First-principles data

PET-OMat-S (machine-learned potential) run on Fe-Mn-Pt compound FeMn2Pt (Pmmm) (remark: not the ground state) finished: mean atomic volume = 11.9 A^3/atom
MACE-MPA-0+D3(BJ) (machine-learned potential) run on NaCl-type KF finished: mean atomic volume = 19.1 A^3/atom [observed: volume = 19.11 Å³/atom (diffraction)]
PBE+D3(BJ) run on WNbS3Se (C2/m) finished: mean atomic volume = 18.7 A^3/atom
rigid-ion Morse (force field) run on SnSi3O8 (C2/m), C2/m site ordering finished: mean atomic volume = 9.2 A^3/atom
PET-OMAD-S (machine-learned potential) run on SnSi3Ge4 (P3m1) finished: mean atomic volume = 23.0 A^3/atom
rev-vdW-DF2 run on GeZnSSe (P-6m2), under 3 GPa finished: mean atomic volume = 24.1 A^3/atom
r2SCAN meta-GGA run on InP (indium phosphide) (R-3m) finished: mean atomic volume = 25.9 A^3/atom [observed: InP (F-43m): volume = 25.41 Å³/atom (diffraction)]
rigid-ion Morse (force field) run on Mg2ZnO3 (Immm), +4.5% biaxial strain in the (001) plane finished: mean atomic volume = 10.0 A^3/atom
r2SCAN meta-GGA run on ScPb2TaO6 (scandium lead tantalum oxide) (Pmm2) finished: mean atomic volume = 13.8 A^3/atom
SevenNet-l3i5 (machine-learned potential) run on FeSb (Cmcm), -2.4% biaxial strain in the (001) plane finished: mean atomic volume = 17.0 A^3/atom
GGA-PBEsol run on cubic TiBaO3 (Pm-3m), (110) biaxial strain, ε = -1.5% finished: mean atomic volume = 12.3 A^3/atom [observed: unstrained TiBaO3 (Pm-3m): volume = 12.86 Å³/atom (diffraction)]
GGA-PBEsol run on Zr-Co-Al compound Zr6CoAl2 (P-62m), uniaxial strain ε = +4.5% along [11-20] finished: mean atomic volume = 19.9 A^3/atom